According to r2SCAN, cubic perovskite barium tin oxide has a calculated band gap of 1.6 eV. When it is measured, the band gap is 3.1 eV (perovskite).

According to HSE06, HfCo$_4$Zn [No. 216] (remark: doubtful) has a volume of 14 Å³/atom.

At the HLE16 level, CsAlBiH [No. 156] (remark: doubtful) shows a mean electronic relative permittivity of 8.482 and a long-wavelength refractive index (mean over directions) of 2.912.

According to HSE12s, AlB2 [P6/mmm] has a density of states within about 0.4 eV of the Fermi level of 0.108 states/eV per atom.

At the RPA@PBEsol level, TaCo [No. 221] (remark: not the ground state; doubtful: it includes the strain energy of another functional's geometry) shows a formation energy of -0.1 eV/atom.

According to PET-OMat-S (machine-learned potential), Pd2Pt2CoNi [P21/m] (2 + 2 superlattice) has a bulk modulus of 181 GPa.

According to HSEsol, LaCoIn$_2$Bi [No. 123] has an elastic constant C33 of 127.2 GPa, an elastic constant C44 of 24.70 GPa, a Poisson's ratio (Hill average) of 0.329, a longitudinal speed of sound in a polycrystal of 3.613 km/s, a transverse speed of sound in a polycrystal of 1.823 km/s and an elastic Debye temperature of 209.2 K.

At the PBEsol level, Ga$_2$AlBP$_3$Sb [No. 156] ((2,2) superlattice) shows a volume of 20 Å³/atom.

According to PBEsol, MoWCoNi [No. 123] ((2,2) superlattice) has a formation energy of 0.0 eV/atom.

At the HSE06 level, Ta [Im-3m] shows a volume of 18 Å³/atom. When it is measured, the volume is 18.06 Å³/atom (diffraction).

According to PBEsol, SrPbBr [No. 166] has a density of 6.221 g/cm³, a mean distance to the nearest neighbour of 3.055 Å, a lattice constant a of 4.800 Å and a mean distance from Sr to its 7 nearest neighbours of 3.264 Å.

At the LDA level, ordered Zn$_{0.5}$Cd$_{0.5}$As$_2$ [No. 22] ((1,1) superlattice) shows a formation energy of 0.0 eV/atom.

According to r2SCAN, CrWMn$_2$O$_8$ [No. 38] ((1,1) superlattice) has a mean distance from W to its 4 nearest neighbours of 1.780 Å.

At the AM05 level, Cr6SnGe [P-6m2] (1 + 1 superlattice) shows a density of states within about 0.4 eV of the Fermi level of 1.248 states/eV per atom.

According to r2SCAN, B8 barium monoxide has a shear modulus (Hill average) of 29.70 GPa, a Young's modulus (Hill average) of 78.65 GPa, an elastic constant C11 of 114.3 GPa, an elastic constant C12 of 65.60 GPa, an elastic constant C13 of 35.38 GPa and an elastic constant C33 of 171.2 GPa. As measured, BaO (Fm-3m) has a shear modulus of 36.7 GPa.

According to PBEsol, CrIr$_3$ [No. 221] has a net magnetic moment of 0.3 μB/atom.

According to LDA, W$_3$Au [No. 223] has a density of states within about 0.4 eV of the Fermi level of 0.692 states/eV per atom.

According to HSE06, Mo [Im-3m] has a calculated band gap of 0.0 eV. Measurements on Mo (Im-3m) find a band gap of 0 eV (a metal, no gap).

According to rev-vdW-DF2, NbSeS [No. 156] ((2,2) superlattice) has a density of states within about 0.4 eV of the Fermi level of 0.540 states/eV per atom.

At the HSE12s level, YNi$_2$SiGe [No. 129] ((1,1) superlattice) shows a calculated band gap of 0.0 eV.

At the MS1 level, C15 GdAl$_2$ shows a density of states within about 0.4 eV of the Fermi level of 0.444 states/eV per atom, a spin polarisation near the Fermi level of -9.02 % and a largest spin moment on one atom of 7.080 μB.

At the r2SCAN level, Nb$_2$Ru$_3$Ge$_2$ [No. 160] shows a density of 9.479 g/cm³, a mean distance to the nearest neighbour of 2.579 Å, a lattice constant a of 4.292 Å, a lattice constant c of 20.90 Å and a mean distance from Nb to its 11 nearest neighbours of 2.805 Å.

According to HSE06, PdCuTe2Se2 [P2] (4 + 4 superlattice) has a volume of 23 Å³/atom.

At the HSEsol level, a sheet of Ge2SeTe (two layers, turned 180°, Se over a deeper Ge) (remark: doubtful: the run may have ended in a false, metastable or unconverged electronic or spin state) shows a work function of 3.3 eV.

According to r²SCAN+rVV10, SnPbO$_2$ [No. 6] ((1,1) superlattice) has a volume of 18 Å³/atom.

According to SevenNet-l3i5 (machine-learned potential), purple gold (AuAl$_2$) has a longitudinal speed of sound in a polycrystal of 4.179 km/s, a transverse speed of sound in a polycrystal of 1.674 km/s and an elastic Debye temperature of 213.2 K. Experiment gives it a Debye temperature of 192 K (from 197Au recoil-free fraction, Mössbauer recoil-free fraction).

According to PBEsol, Hf$_4$ZnSn [No. 129] ((2,2) superlattice) has a volume of 20 Å³/atom.

According to OFR2, TaIrRhZn [I-4m2] (remark: doubtful: it includes the strain energy of another functional's geometry) has a formation energy of -0.6 eV/atom.

At the PBEsol level, ZrMnCoPb [F-43m] (remark: not the ground state) shows a density of states within about 0.4 eV of the Fermi level of 1.178 states/eV per atom, a spin polarisation near the Fermi level of -50.92 % and a largest spin moment on one atom of 2.877 μB.

According to r2SCAN, TaWN [No. 129] has a formation energy of -0.8 eV/atom.

At the r2SCAN level, AuIn$_2$Sn$_2$Sb [No. 13] ((2,2) superlattice) shows a density of 7.845 g/cm³, a mean distance to the nearest neighbour of 2.924 Å, a lattice constant a of 9.661 Å, a lattice constant b of 9.081 Å, a lattice constant c of 7.868 Å and a β of the conventional cell of 105.5 °.

At the rVV10 level, 4Hb-tantalum(IV) sulfide [No. 194] shows a formation energy of -1.2 eV/atom. Experimentally, TaS2 (phase not stated) has a formation enthalpy of -84.6 kcal/mol, or -1.22 eV/atom (298 K).